First-principles data

* TaRe2S5Se (P3m1, No. 156): DFT-LDA (remark: doubtful) average volume per atom 17.3 Å³ per atom
* HfZr2Rh6Ga3 (Immm, No. 71), at a pressure of 2.5 GPa: DFT (PBEsol) average volume per atom 15.0 Å³ per atom
* AgAu3C4N4S4 (Pm, No. 6): r2SCAN meta-GGA average volume per atom 19.4 Å³ per atom
* digallium triselenide (I4_1md, No. 109), under biaxial strain of -1.2% in the (001) plane: PET-OMAD-S (machine-learned potential) average volume per atom 27.1 Å³ per atom [experimental value: unstrained Ga2Se3 (Cc): volume = 24.56 Å³/atom (diffraction)]
* Li2ClI (I-42d), -3% biaxial strain in the (001) plane: vdW-DF3-opt1 average volume per atom 24.8 Å³ per atom
* silicon dioxide (Ibam, No. 72), uniaxially strained by -1.2% along [100]: Tersoff (force field) average volume per atom 14.3 Å³ per atom [experimental value: unstrained SiO2 (P3221): volume = 12.56 Å³/atom (diffraction)]
* KVOBr3Cl (P1), +0.75% biaxial strain in the (001) plane: optPBE-vdW average volume per atom 27.1 Å³ per atom
* LaCu4In (F-43m): r2SCAN meta-GGA average volume per atom 16.6 Å³ per atom